Simulation summary

## WFeCo2P2 (Pmn21), (100) surface, 3.6 Å film
GGA-PBEsol results
magnetic moment: 0.42 μB/atom

## monoclinic WMoS2Se2 (Cm), two-dimensional structure, 1 layer
MACE-MPA-0+D3(BJ) (machine-learned potential) results
cleavage energy: 0.51 J/m2

## orthorhombic CsKPdBr4 (Pmmm)
r²SCAN results
volume: 38.5 Å³/atom

## cubic BaTiO3 (Pm-3m), neutral Ba vacancy, 40-atom cell, from the pure elements
optB88-vdW results
remark: doubtful: it includes the strain energy of another functional's geometry
formation energy: 9.11 eV

## monoclinic SnGeSi2O8 (C2)
GGA-PBE results
longitudinal speed of sound in a polycrystal: 3.823 km/s
transverse speed of sound in a polycrystal: 2.673 km/s
elastic Debye temperature: 341.1 K

## trigonal Ga8Te4SeS3 (P3m1)
PBEsol+D3(BJ) results
remark: doubtful: the gap is so narrow that the bands may be crossed or inverted
computed band gap: 0.05 eV

## rhombohedral Cd2SSe (R-3m), neutral Cd_i, 28-atom cell
DFT-LDA results
density of states within about 0.4 eV of the Fermi level: 0.101 states/eV per atom

## tetragonal Hf2SnSiO8 (I-4m2), Zr_Hf (4-fold site), 1 in 4
PBE0@PBE results
computed widest gap near the Fermi level: 6.117 eV
computed gap between filled and empty levels: 6.117 eV

## WSSe, two-dimensional structure
r²SCAN results
remark: doubtful
electron affinity: 3.48 eV

## Ca2CuO2Br2, Te_Br in a sheet, 1 in 8
GGA-PBEsol results
remark: doubtful
density of states within about 0.4 eV of the Fermi level: 0.241 states/eV per atom

## tetragonal PNbS4(100) surface (I-4), 14.1 Å film
revPBE results
remark: doubtful: the cells may differ in a second way, such as a distortion that only some of them made, so their differences needn't come from the stated change
work function: 5.56 eV

## SnPbS2 (P4/mmm), Bi substituting for Pb, 1 in 8
SCAN results
remark: doubtful
substitution energy: 1.30 eV

## TiZr (Pmmn), (100) surface, 7.6 Å film
EAM (force field) results
surface energy: 1.56 J/m2

## Hf2ZrGeSi2N8 (C2)
GGA-PBEsol results
mean distance from Ge to its 4 nearest neighbours: 1.934 Å
mean distance from Zr to its 4 nearest neighbours: 2.064 Å

## tetragonal In4AlAs5 (I-4m2)
PET-OMat-S+D3(BJ) (machine-learned potential) results
volume: 27.3 Å³/atom

## Mg2SeS (Cm)
GGA-PBEsol results
volume: 24.3 Å³/atom

## Al8Te2Se3S3 (P3m1)
PBE+D3(BJ) results
hole mass (harmonic mean over directions): 0.312 m_e

## tetragonal InBi (P4/nmm)
GGA-PBE results
lattice constant a: 4.974 Å
lattice constant c: 5.044 Å
experiment: a = 4.991, c = 4.776 Å (single crystal, single-crystal X-ray diffraction)

## rhombohedral HfNbW2C3(11-20) surface (R3m), 4.7 Å film
GGA-PBE results
surface energy: 2.85 J/m2

## monoclinic AlScO3 (C2/m)
MACE-MPA-0 (machine-learned potential) results
bulk modulus: 160 GPa
experiment: AlScO3 (GdFeO3-type perovskite, Pnma): bulk modulus = 218 GPa (isothermal, from high-pressure compression)

## trigonal Cr2C(10-10) surface (P-3m1), 7.3 Å film
GGA-PBEsol results
remark: doubtful
surface energy: 3.31 J/m2

## In2PSb (R3m), (11-20) surface, 4.4 Å film
GGA-PBE results
electron affinity: 3.64 eV

## HfSSe, neutral V_Se in a sheet, 36-atom cell
DFT-LDA results
height between the outermost atoms: 3.204 Å
mean outward shift of the defect site's first shell of neighbours: 0.354 Å
largest shift of a host atom: 0.356 Å

## orthorhombic GaTeCl (Pnnm), two-dimensional structure, 1 layer
PBEsol+D3(BJ) results
electron affinity: 3.95 eV

## trigonal Hg2SeTe (P3m1), Al_Hg (next to 3 Se and 1 Te), 1 in 18
GGA-PBEsol results
substitution energy: -0.64 eV

## hexagonal Hf3Ru3BiP2 (P-6)
DFT-LDA results
volume: 16.0 Å³/atom

## rhombohedral LiInS2(11-20) surface (R3m), 5.6 Å film
GGA-PBEsol results
ionization potential: 5.88 eV

## hexagonal Zn2SSe(10-10) surface (P63mc), 10.1 Å film
GGA-PBEsol results
ionization potential: 5.53 eV

## rhombohedral Hf2Zr2TiN5 (R-3m)
GGA-PBEsol results
formation energy: -1.96 eV/atom

## TiVO4 (Cmmm), (100) surface, 13.0 Å film
GGA-PBE results
density of states within about 0.2 eV of the Fermi level: 0.271 states/eV per atom
spin polarisation near the Fermi level: 99.43 %
largest spin moment on one atom: 0.957 μB

## CuS2 (Pa-3), Te substituting for S, 6.25% Te
GGA-PBE results
lattice constant a: 5.885 Å
mean distance from the doped site to its nearest neighbour: 2.371 Å
change in volume per atom: 3.295 %

## hexagonal Ge3Si(10-10) surface (P63mc), 6.9 Å film, hydrogen-capped
HSE06@PBE results
electron affinity: 3.22 eV